Calculated properties

In the lab, unstrained AlAs (F-43m) shows a volume of 22.67 Å³/atom (diffraction). When B3 aluminium arsenide (-1% biaxial strain in the (111) plane) is calculated with r2SCAN+D4, the cell volume per atom is 22.3 Å³/atom.